WC-type niobium nitride in P-6m2, #187, -1% (10-10) biaxial strain | PBEsol+DMFT | calculated bandgap 0.00 eV; vs expt.: unstrained NbN (phase not stated): band gap 0 eV (a metal, no gap)
CoB in Pnma, +4.5% shear strain between [001] and [010] | WC | calculated bandgap 0.00 eV; vs expt.: unstrained CoB (Pnma): band gap 0 eV (a metal, no gap)
K2NiF4-type barium orthostannate, [100] axis strained uniaxially by +4.5% | evGW0@r²SCAN | calculated bandgap 4.62 eV
LaPdP in F-43m, #216 | DFT-HSE06 | calculated bandgap 1.10 eV
AcAgOSe in P4/nmm, #129 | CAM-B3LYP | calculated bandgap 4.55 eV
Zr3Au3Cu2 in P-62m, #189 | HSEsol | calculated bandgap 0.00 eV
alpha-copper gallium oxide, (10-10) biaxial strain, ε_∥ = +1%, ε_⊥ = 0 | DFT-HSE06 | calculated bandgap 2.29 eV; vs expt.: unstrained CuGaO2 (R-3m): band gap 2.55 eV (powder, optical absorption)
AuSn2 in R-3m, #166, under +2.25% shear between [11-20] and [0001] | DFT-HSE06 | calculated bandgap 0.00 eV; vs expt.: unstrained AuSn2 (Pbca): band gap 0 eV (a metal, no gap)
La3AuAl3Si2 in P-62m, #189 | HSE03 | calculated bandgap 0.00 eV
Pb4MgS5 in R-3m, #166 | N12 | calculated bandgap 0.46 eV
ZnAlAsSe in R3m, #160 | evGW@r²SCAN | calculated bandgap 2.92 eV
La2PtAl3 in R-3m, #166 | r²SCAN-L | calculated bandgap 0.00 eV
BaCuGa in P4/nmm, #129, lattice parameters set to BaPdGa values | HISS | calculated bandgap 0.00 eV
CaHOBr in P63mc, on the lattice of SrHOBr | PBEsol+D3(BJ) | calculated bandgap 3.95 eV
LiMgTeI in P3m1 | DFT-HSE06 | calculated bandgap 3.55 eV
ordered K0.5Li0.5CuSe in C2/m, #12 | DFT-HSE06 | calculated bandgap 1.52 eV
ordered MgSe0.25Te0.75 in R3m, #160, -1.6% (0001) biaxial strain | evGW0@r²SCAN | calculated bandgap 3.59 eV
TaPO5 in P4/nmm, #129, P = 5 GPa | DFT-HSE06 | calculated bandgap 5.40 eV
YInS2 in P63/mmc, #194 | rev-vdW-DF2 | calculated bandgap 0.95 eV
ordered In0.4Ga0.6As0.4Sb0.6 in Imm2, #44 | M06 | calculated bandgap 0.54 eV
CsCl-type titanium aluminide | BEEF-vdW | calculated bandgap 0.00 eV; vs expt.: TiAl (P4/mmm): band gap 0 eV (metallic, no gap)
ZrWIr6 in P-6m2, #187 | HISS+SOC | calculated bandgap 0.00 eV
SrCu2SiS4 in I-42m, #121, +2.4% (001) biaxial strain | HISS | calculated bandgap 2.84 eV; vs expt.: unstrained SrCu2SiS4 (P3121): band gap 3.04 eV (powder, 295 K, diffuse reflectance)
ordered In0.5Ga0.5P0.5Sb0.5 in Pmm2, #25, +3% (100) biaxial strain | DFT-PBEsol | calculated bandgap 0.00 eV